Computed values

| Compound | Space group | Case | Theory | Result | lab value |
|---|---|---|---|---|---|
| Al3PAsSb | P3m1 | - | r2SCAN | bulk modulus 71 GPa | - |
| TaVC2 | P4/mmm | on the lattice of TaVN2 | PBEsol | density of states within about 0.2 eV of the Fermi level 0.468 states/eV per atom; mean Fermi velocity 5.518 10⁵ m/s | - |
| AlN | Fm-3m | -3% biaxial strain in the (110) plane | r2SCAN | volume 7.9 Å³/atom | unstrained AlN (P63mc): volume 10.43 Å³/atom (diffraction) |
| rhombohedral Mg4CdTe5 | R3m, rhombohedral | - | PBE+D3(BJ) | energy of formation -0.70 eV/atom | - |
| tetragonal Al3P2As | I-4m2, tetragonal | - | PET-OMAD-S (machine-learned potential) | shear modulus (Hill average) 40.13 GPa; Young's modulus (Hill average) 102.7 GPa; elastic constant C11 140.0 GPa; elastic constant C12 34.54 GPa; elastic constant C13 59.86 GPa; elastic constant C33 112.5 GPa | - |
| monoclinic YSc2AlN4 | C2, monoclinic | +1.5% (100) biaxial strain | PET-MAD-S 1.6 (machine-learned potential) | energy relative to the unstrained cell 7.195 meV/atom; mean in-plane stress, positive in tension 6.447 GPa | - |
| orthorhombic In2Ga2AlSb5 | Imm2, orthorhombic | +1.5% (001) biaxial strain | PBE | lattice constant a 4.591 Å; lattice constant b 22.90 Å; lattice constant c 6.282 Å; density 5.053 g/cm³; mean distance to the nearest neighbour 2.743 Å; shortest distance from Al to its first shell of neighbours 2.720 Å | - |
| monoclinic Lu2MnPtO6 | P21/c, monoclinic | - | PBE+U | volume 11.8 Å³/atom | - |